DFT results

DFT (LDA) run on Na2MgZnAs2 (sodium magnesium zinc arsenide) (space group P-4m2), (001) biaxial strain, ε∥ = +2%, ε⊥ = 0 finished: E_strain = 5.452 meV/atom, direction-averaged in-plane stress σip (positive for tension) = 2.033 GPa
DFT-PBEsol run on RuSi2 (ruthenium silicide) (space group P6/mmm) (remark: doubtful) finished: average electron speed at the Fermi level = 5.185 10⁵ m/s
DFT-PBEsol run on Al8C3N4 (space group R-3m), at 5 GPa finished: atomic volume = 10.8 Å3/atom; vs observed: Al8C3N4 (R-3m) at ambient pressure: volume 10.93 Å³/atom (diffraction)
DFT-PBEsol run on GeSi (space group Cm), -3% [100] uniaxial strain finished: maximum distance from Ge to its first-shell neighbors = 2.458 Å, average strain perpendicular to the loading direction = 0.702 %
DFT-PBEsol run on HYO2 (space group Pnma) finished: atomic volume = 11.7 Å3/atom
DFT-PBE run on In5PAs2Sb2 (space group R3m), at 1 GPa finished: ΔV/V0 = -2.110 %
LDA (VWN) run on TiWTe4 (titanium tungsten telluride) (space group P-6m2) (remark: doubtful: the k-mesh, or the interpolation on it, may be too coarse) finished: density of states within about 0.2 eV of the Fermi energy = 0.372 states/eV per atom
DFT-PBEsol run on As2Ge2STe4 (space group Cm), constrained to the Ge2In2STe4 lattice finished: density of states within about 0.2 eV of the Fermi energy = 0.330 states/eV per atom
DFT (LDA) run on Br2CuFV (space group P2/m), at 5 GPa finished: computed energy gap = 0.00 eV
DFT (r2SCAN) run on AgAuSSe (space group R3m) finished: a-axis lattice constant = 4.045 Å, lattice constant c = 20.22 Å, mass density = 7.231 g cm⁻³, mean NN distance = 2.429 Å
PW91 run on HfZrTiN3 (hafnium zirconium titanium nitride) (space group P3m1) (remark: doubtful: it includes the strain energy of another functional's geometry) finished: E_f = -2.00 eV/atom
DFT-PBEsol run on Hf2NbTi3C6 (hafnium niobium titanium carbide) (space group C2/m), biaxial ε∥ = -1.2%, (001) plane finished: density of states within about 0.4 eV of the Fermi energy = 0.213 states/eV per atom
DFT (LDA) run on TiC (titanium carbide) (space group P6_3/mmc) (remark: doubtful: it includes the strain energy of another functional's geometry) finished: E_f = -0.62 eV/atom; vs observed: TiC (Fm-3m): formation enthalpy -184.5 kJ/mol (298 K)
DFT (LDA) run on CGeSiSn (space group R3m) finished: atomic volume = 17.0 Å3/atom
SCAN run on AlLaO6ScY (space group R3) finished: conduction-band effective mass = 1.89 m_0
DFT-PBEsol run on Rb4Br3Cl (space group Im-3m) finished: mass density = 3.910 g cm⁻³, mean NN distance = 3.491 Å, a-axis lattice constant = 8.063 Å, avg. NN distance at the Rb site (8 neighbors) = 3.491 Å